Calculated properties

formula  space group  system  method  remark  result  experiment
Sn5TeSe5  P-1  S substituting for Se (site 1 of 3), 1 in 15  HSE06  doubtful: the cells may differ in a second way, such as a distortion that only some of them made, so their differences needn't come from the stated change  average DOS within approximately ±0.4 eV of the Fermi level 0.216 states/eV per atom  -
Pd5CuSe8  I-4m2  neutral Cu-on-Pd antisite (6-fold site), 28-atom cell  HSE06  -  average DOS within approximately ±0.4 eV of the Fermi level 0.350 states/eV per atom  -
HfNb2Se6  -  atomically thin sheet  optB88-vdW  -  average DOS within approximately ±0.4 eV of the Fermi level 0.525 states/eV per atom  -
Cr4AgZnSe8  I-4m2, no. 119  Bi at the Se position (next to 1 Ag and 3 Cr), 1 in 16  r2SCAN+rVV10  -  average DOS within approximately ±0.4 eV of the Fermi level 0.247 states/eV per atom; spin polarization near the Fermi level 35.87 %; total magnetization of the cell 24.21 Bohr magnetons; highest spin magnetic moment among all atomic sites 3.112 Bohr magnetons  -
ZrTa3C4  I4/mmm, no. 139  neutral C vacancy (next to 4 Ta and 2 Zr), 32-atom cell  MS-PBEl  -  average DOS within approximately ±0.4 eV of the Fermi level 0.305 states/eV per atom  -
BaScAu  P4/nmm, no. 129  Lu at the Sc position, 1 in 8  HSE06  -  average DOS within approximately ±0.4 eV of the Fermi level 1.096 states/eV per atom  -
Sc3Ge4  Cmcm, no. 63  neutral Sc vacancy (7-fold site), 42-atom cell  r2SCAN+rVV10  -  average DOS within approximately ±0.4 eV of the Fermi level 0.398 states/eV per atom  -
Sr2Ag3GaAl4  P-4m2  neutral Ga interstitial, 30-atom cell  r2SCAN+SOC  -  average DOS within approximately ±0.4 eV of the Fermi level 0.380 states/eV per atom  -
GaBPSb  Cm  Sn substituting for Sb (site 3 of 3), 1 in 6  WC  -  average DOS within approximately ±0.4 eV of the Fermi level 0.105 states/eV per atom  -
CaScAu4Al2  R-3m, no. 166  -  MN15-L  -  average DOS within approximately ±0.4 eV of the Fermi level 0.383 states/eV per atom  -
ordered Hf0.5Ti0.5PtSe4  P2/m, no. 10  neutral Se vacancy (site 2 of 4), 24-atom cell  MS-B86bl  -  average DOS within approximately ±0.4 eV of the Fermi level 0.284 states/eV per atom  -
L12 UTl3  -  -  HSE06  -  average DOS within approximately ±0.4 eV of the Fermi level 0.416 states/eV per atom; highest spin magnetic moment among all atomic sites 2.804 Bohr magnetons  ordered moment = 1.6 μB (for U)
ScHfPd6  P4/mmm, no. 123  -  r2SCAN+rVV10  doubtful  average DOS within approximately ±0.4 eV of the Fermi level 0.313 states/eV per atom  -
Fe3Te4  R-3, no. 148  S at the Te position (3-fold site), 1 in 16  PBEsol  -  average DOS within approximately ±0.4 eV of the Fermi level 0.744 states/eV per atom; spin polarization near the Fermi level 23.85 %; total magnetization of the cell 16.33 Bohr magnetons; highest spin magnetic moment among all atomic sites 1.653 Bohr magnetons  -
Zr6IrSb2  P-62m, no. 189  -  SCAN  -  average DOS within approximately ±0.4 eV of the Fermi level 0.776 states/eV per atom  -
Rh2AgZn3  Cmmm, no. 65  neutral Ag on the Zn site (14-fold site), 24-atom cell  HSE06  -  average DOS within approximately ±0.4 eV of the Fermi level 0.166 states/eV per atom  -